Formula & Space group & System & Functional & Volume [Å³/atom] & experimental value \\
\hline
LaAsO4 & I41/amd & -1% biaxial strain in the (001) plane & HSE06 & 14.8 & - \\
hexagonal ordered Mo0.5W0.5Te2 & P-6m2, hexagonal & - & rev-vdW-DF2 & 25.4 & - \\
orthorhombic ordered Sn0.4Si0.6 & Imma, orthorhombic & - & PBEsol & 25.3 & - \\
RbCr5S8 & C2/m & - & r²SCAN & 19.0 & volume = 18.40 Å³/atom (diffraction) \\